With DFT-PBEsol, we obtain for SnGeBi$_4$Te$_8$ (#12) ((001)-plane biaxial strain: -2.25%) a mean density of states in a window of roughly ±0.4 eV centred on E$_F$ of 0.457 states/eV per atom.
Calculations on Cs$_3$LuI$_3$Br$_3$ (#160) (1 GPa) with PET-OMAD-S (machine-learned potential) yield a V/N of 45 Å^3/atom.
Calculations on HfMoN2 (P-3m1) (+1% biaxial strain in the (0001) plane) with DFT (LDA) yield a V/N of 11 Å^3/atom.
With PET-OMat-S (machine-learned potential), we obtain for VCuBr$_2$F (#10) (10 GPa) a V/N of 18 Å^3/atom.
With MACE-MPA-0 (machine-learned potential), we obtain for LiAlO2 (P3m1) an enthalpy of formation of -2.6 eV atom⁻¹. Experiment gives LiAlO2 (P41212) a formation enthalpy of -1190 kJ/mol (298 K, Kubaschewski's thermochemical tables).
With DFT-PBE, we obtain for niobium mononitride (#194) (keeping the HfN lattice) a mean density of states in a window of roughly ±0.2 eV centred on E$_F$ of 0.314 states/eV per atom.
With PBE+U, we obtain for MnSi$_2$O$_5$ (#15) an a-axis length of 6.480 Å, a b-axis lattice constant of 8.226 Å, a cell parameter along the c axis of 6.677 Å and a β (conventional cell) of 115.0 deg. In experiments on it, a = 6.332, b = 8.161, c = 6.583 Å (single crystal, 293 K, single-crystal X-ray diffraction, on the paper's own axes).
Calculations on Cu$_2$HN (#160) with DFT-r2SCAN yield an enthalpy of formation of 0.6 eV atom⁻¹.
Calculations on tetragonal pentatantalum trisilicide with DFT-PBEsol yield a mean density of states in a window of roughly ±0.4 eV centred on E$_F$ of 0.366 states/eV per atom.
With DFT-PBE, we obtain for PtNi$_3$Ge$_4$ (#6) a mean density of states in a window of roughly ±0.2 eV centred on E$_F$ of 0.366 states/eV per atom.
Calculations on rosiaite (lead metaantimonate) ((10$\bar{1}$0)-plane biaxial strain: +0.8%) with DFT-PBEsol yield a hole effective mass (harmonic mean over directions) of 0.679 m₀, a strain energy per atom of 0.884 meV per atom and a direction-averaged in-plane stress σ$_{ip}$ (positive for tension) of 1.241 GPa.
With DFT-PBE, we obtain for silicon dioxide (#182) ((10$\bar{1}$0)-plane biaxial strain: +1.2%) a V/N of 17 Å^3/atom. Measurements on unstrained SiO2 (P3221) find a volume of 12.55 Å³/atom (diffraction).
With DFT-PBE, we obtain for CaOsS3 (Pm-3m) a ρ of 5.170 g/cm^3, a mean NN distance of 2.553 Å, an a-axis length of 4.716 Å and a shortest interatomic distance involving Os of 2.358 Å.
Calculations on Sn$_2$Ge$_2$S$_3$Se$_3$ (#12) with rev-vdW-DF2 yield an average Sn-site bond length (6 nearest neighbors) of 2.740 Å.
Calculations on CoNbO4 (Cmmm) with DFT-PBEsol yield a V/N of 10 Å^3/atom. In the lab, CoNbO4 (C2/m) shows a volume of 11.76 Å³/atom (diffraction).
With DFT-PBEsol, we obtain for ordered Al$_{1.5}$Ga$_{0.5}$S$_3$ (#146) (+0.75% strain applied along the [0001] axis) a strain energy per atom of 0.383 meV per atom and a stress along the uniaxial loading direction (positive for tension) of 1.133 GPa.
Calculations on In$_8$WSSe$_6$ (#156) (1.5 GPa) with r2SCAN+rVV10 yield a mean density of states in a window of roughly ±0.4 eV centred on E$_F$ of 0.235 states/eV per atom.
With DFT (LDA), we obtain for LiBiZr$_2$Se$_6$ (#25) (2 GPa) (remark: doubtful: the gap is so narrow that the bands may be inverted) an effective mass of electrons of 0.44 m₀.
With DFT-PBE, we obtain for Mg$_3$PbF$_8$ (#65) an enthalpy of formation of -3.0 eV atom⁻¹.
With DFT (LDA), we obtain for demicheleite-(Cl) (bismuth sulfide chloride) (#62) ((001)-plane biaxial strain: -1.5%) a V/N of 23 Å^3/atom. When unstrained BiSCl (Pnma) is measured, the volume is 25.33 Å³/atom (diffraction).
Calculations on B$_2$AsSb (#115) with MACE-MPA-0 (machine-learned potential) yield a lowest zone-centre optic mode frequency (negative when imaginary) of 127.3 cm^-1.
Calculations on rock-salt strontium sulphide with GW (G0W0 from PBE) yield a calculated E$_g$ (direct) of 4.533 eV. Experimentally, it has a smallest direct gap of 4.83 eV (NaCl type, single crystal, 2 K, direct gap at X point).
With DFT-r2SCAN, we obtain for SbBN$_2$ (#160) (keeping the AlBN$_2$ lattice) a mean density of states in a window of roughly ±0.2 eV centred on E$_F$ of 0.105 states/eV per atom.
Calculations on InGaAsBi (#25) with DFT (LDA) yield an enthalpy of formation of -0.1 eV atom⁻¹.